DFT results

With GGA-PBEsol, we obtain for TaV2Si3C6 (space group No. 156) a mass density of 5.437 g/cm^3, a ⟨d_NN⟩ of 1.917 Å, a unit-cell parameter a of 3.143 Å, a lattice constant c of 15.68 Å and an average of the 4 shortest interatomic distances from the V site of 1.931 Å. With GGA-PBE, we obtain for thallium tantalum selenide (space group No. 217) a mass density of 7.026 g/cm^3, a ⟨d_NN⟩ of 2.746 Å, a unit-cell parameter a of 8.065 Å and an average of the 4 shortest interatomic distances from the Ta site of 2.418 Å. Calculations on ScInO3 (space group No. 155) (ordered, space group R32, 88% unlike pairs) with GGA-PBEsol yield a mass density of 5.648 g/cm^3, a ⟨d_NN⟩ of 2.085 Å, a unit-cell parameter a of 5.409 Å and a lattice constant c of 28.93 Å. Calculations on ScGa3Al2N6 (space group No. 156) with GGA-PBEsol yield a mass density of 4.707 g/cm^3, a ⟨d_NN⟩ of 1.935 Å, a unit-cell parameter a of 3.201 Å, a lattice constant c of 15.59 Å and an average of the 4 shortest interatomic distances from the Sc site of 2.038 Å. With GGA-PBEsol, we obtain for lanthanum tantalate (space group No. 13) a mass density of 7.835 g/cm^3, a ⟨d_NN⟩ of 2.006 Å, a unit-cell parameter a of 5.298 Å, a lattice parameter b of 5.669 Å, a lattice constant c of 5.458 Å and a β (conventional cell) of 97.06 °. In the lab, LaPtGe (I41md) shows a = 4.265 Å (tetragonal, non-centrosymmetric ordered alpha-ThSi2 type, 300 K, synchrotron powder XRD). Calculations on LaPtGe (space group No. 109) with r²SCAN yield a mass density of 9.770 g/cm^3, a ⟨d_NN⟩ of 2.745 Å, a unit-cell parameter a of 4.290 Å, a lattice constant c of 15.02 Å and an average of the 3 shortest interatomic distances from the Pt site of 2.490 Å. Calculations on InGa3P2Sb2 (space group No. 160) with GGA-PBE yield a mass density of 4.877 g/cm^3, a ⟨d_NN⟩ of 2.538 Å, a unit-cell parameter a of 4.231 Å, a lattice constant c of 41.47 Å and an average of the 4 shortest interatomic distances from the P site of 2.543 Å. Experiment gives Al2O3 (trigonal, R-3c) a density of 3.9 g/cm³. Calculations on alumina (space group No. 148) with GGA-PBE yield a mass density of 3.677 g/cm^3, a ⟨d_NN⟩ of 1.865 Å, a unit-cell parameter a of 4.850 Å, a lattice constant c of 13.56 Å and a shortest Al nearest-neighbor distance of 1.847 Å. Calculations on TaNb2C3 (space group No. 71) with GGA-PBE yield a mass density of 9.907 g/cm^3, a ⟨d_NN⟩ of 2.234 Å, a unit-cell parameter a of 3.168 Å, a lattice parameter b of 4.483 Å, a lattice constant c of 9.508 Å and an average of the 6 shortest interatomic distances from the Nb site of 2.246 Å. Experimentally, AlScO3 (perovskite, Pnma) has a density of 4.28 g/cm³. Calculations on AlScO3 (space group No. 12) with GGA-PBEsol yield a mass density of 3.551 g/cm^3, a ⟨d_NN⟩ of 1.829 Å, a unit-cell parameter a of 12.60 Å, a lattice parameter b of 3.116 Å, a lattice constant c of 5.840 Å and a β (conventional cell) of 101.8 °. With GGA-PBE, we obtain for MgCdS2 (space group P3m1) a mass density of 3.409 g/cm^3, a ⟨d_NN⟩ of 2.493 Å, a unit-cell parameter a of 4.118 Å, a lattice constant c of 6.662 Å and an average of the 4 shortest interatomic distances from the S site of 2.515 Å. With rVV10, we obtain for WSeTe (space group No. 164) a mass density of 9.034 g/cm^3, a ⟨d_NN⟩ of 2.646 Å, a unit-cell parameter a of 3.473 Å, a lattice constant c of 13.74 Å and an average of the 6 shortest interatomic distances from the W site of 2.673 Å. With GGA-PBE, we obtain for In8PAs7 (space group No. 6) a mass density of 5.234 g/cm^3, a ⟨d_NN⟩ of 2.655 Å, a unit-cell parameter a of 7.545 Å, a lattice parameter b of 4.356 Å, a lattice constant c of 14.45 Å and a β (conventional cell) of 100.1 °. With GGA-PBEsol, we obtain for NbW2Mo (space group No. 6) a mass density of 14.45 g/cm^3 and a ⟨d_NN⟩ of 2.739 Å. Calculations on Na2TaNbO6 (space group No. 5) with r²SCAN yield a mass density of 5.136 g/cm^3, a ⟨d_NN⟩ of 2.037 Å, a unit-cell parameter a of 5.163 Å, a lattice parameter b of 9.658 Å, a lattice constant c of 5.514 Å and a β (conventional cell) of 102.0 °. Measurements on HgIn (R-3m) find a = 3.592, c = 13.072 Å (diffraction). Calculations on HgIn (space group R-3m) with GGA-PBE yield a mass density of 9.653 g/cm^3, a ⟨d_NN⟩ of 3.119 Å, a unit-cell parameter a of 3.723 Å, a lattice constant c of 13.56 Å and an average of the 12 shortest interatomic distances from the Hg site of 3.421 Å. With GGA-PBEsol, we obtain for NiCo3 (space group No. 221) a mass density of 9.417 g/cm^3, a ⟨d_NN⟩ of 2.449 Å, a unit-cell parameter a of 3.463 Å and an average of the 12 shortest interatomic distances from the Ni site of 2.449 Å. With GGA-PBEsol, we obtain for Hf2Ti2AlN5 (space group No. 44) a mass density of 9.023 g/cm^3, a ⟨d_NN⟩ of 2.113 Å, a unit-cell parameter a of 3.046 Å, a lattice parameter b of 4.345 Å, a lattice constant c of 15.29 Å and an average of the 6 shortest interatomic distances from the Al site of 2.097 Å. With r2SCAN+rVV10, we obtain for GeBi3GaSe7 (space group No. 156) a mass density of 6.966 g/cm^3, a ⟨d_NN⟩ of 2.781 Å, a unit-cell parameter a of 4.014 Å, a lattice constant c of 22.58 Å and an average of the 6 shortest interatomic distances from the Ga site of 2.716 Å. With GGA-PBEsol, we obtain for Pb5HgSTe5 (space group No. 8) a mass density of 6.937 g/cm^3, a ⟨d_NN⟩ of 2.915 Å, a unit-cell parameter a of 16.27 Å, a lattice parameter b of 4.708 Å, a lattice constant c of 11.94 Å and a β (conventional cell) of 93.04 °. Calculations on Li2FeSe3 (space group No. 12) with GGA-PBEsol yield a mass density of 4.901 g/cm^3, a ⟨d_NN⟩ of 2.463 Å, a unit-cell parameter a of 6.276 Å, a lattice parameter b of 10.90 Å, a lattice constant c of 6.432 Å and a β (conventional cell) of 109.1 °. With r²SCAN, we obtain for Pt3Cd7 (space group No. 229) a mass density of 10.71 g/cm^3, a ⟨d_NN⟩ of 2.777 Å, a unit-cell parameter a of 9.476 Å and an average distance from the Cd site to the atoms in its nearest-neighbour shell of 2.870 Å. When AlRu (Pm-3m) is measured, the density is 7.87 g/cm³ (CsCl type (B2), theoretical density) and a = 2.992 Å (diffraction). Calculations on B2 AlRu (space group No. 221) with GGA-PBEsol yield a mass density of 8.063 g/cm^3, a ⟨d_NN⟩ of 2.578 Å, a unit-cell parameter a of 2.977 Å and an average of the 8 shortest interatomic distances from the Al site of 2.578 Å. Calculations on La2ScLuO6 (space group No. 6) with GGA-PBE yield a mass density of 5.911 g/cm^3, a ⟨d_NN⟩ of 2.135 Å, a unit-cell parameter a of 6.289 Å, a lattice parameter b of 4.030 Å, a lattice constant c of 6.855 Å and a β (conventional cell) of 106.3 °. Calculations on Ti4C3N (space group No. 221) (-1.5% [001] uniaxial strain) with GGA-PBEsol yield a mass density of 5.204 g/cm^3, a ⟨d_NN⟩ of 2.103 Å, a shortest C–neighbor distance in the first coordination shell of 2.103 Å, a longest C–neighbour distance in the first coordination sphere of 2.140 Å and an average transverse strain of 0.278 %. Calculations on Ba2RuSnO6 (space group Fm-3m) with GGA-PBEsol yield a mass density of 7.329 g/cm^3, a ⟨d_NN⟩ of 2.180 Å, a unit-cell parameter a of 8.119 Å and an average of the 5 shortest interatomic distances from the Ba site of 2.870 Å. As measured, LiAs (monoclinic, P21/c) has a density of 3.77 g/cm³ (X-ray). Calculations on LiAs (space group P4/mmm) with GGA-PBEsol yield a mass density of 4.317 g/cm^3, a ⟨d_NN⟩ of 2.805 Å, a unit-cell parameter a of 2.805 Å, a lattice constant c of 4.001 Å and an average of the 12 shortest interatomic distances from the As site of 2.813 Å. With GGA-PBEsol, we obtain for LaAlSc2O6 (space group No. 164) a mass density of 4.507 g/cm^3, a ⟨d_NN⟩ of 2.088 Å, a unit-cell parameter a of 3.487 Å, a lattice constant c of 12.31 Å and an average of the 6 shortest interatomic distances from the Al site of 2.163 Å. With GGA-PBEsol, we obtain for TiNi2Sb (space group No. 194) a mass density of 8.326 g/cm^3, a ⟨d_NN⟩ of 2.502 Å, a unit-cell parameter a of 4.127 Å, a lattice constant c of 7.762 Å and an average of the 14 shortest interatomic distances from the Ti site of 2.844 Å. With GGA-PBEsol, we obtain for Ta3VC4 (space group No. 12) (C2/m ordering) a mass density of 12.68 g/cm^3 and a ⟨d_NN⟩ of 2.165 Å. Experimentally, MgSe (rock salt, Fm-3m) has a density of 4.2 g/cm³. With GGA-PBE, we obtain for zinc-blende MgSe (space group F-43m) a mass density of 3.180 g/cm^3, a ⟨d_NN⟩ of 2.597 Å, a unit-cell parameter a of 5.997 Å and an average of the 4 shortest interatomic distances from the Mg site of 2.597 Å. With PBE+D3(BJ), we obtain for GaSbSTe2 (space group No. 160) a mass density of 6.043 g/cm^3, a ⟨d_NN⟩ of 2.767 Å, a unit-cell parameter a of 4.059 Å, a lattice constant c of 27.66 Å and an average of the 6 shortest interatomic distances from the Ga site of 2.856 Å.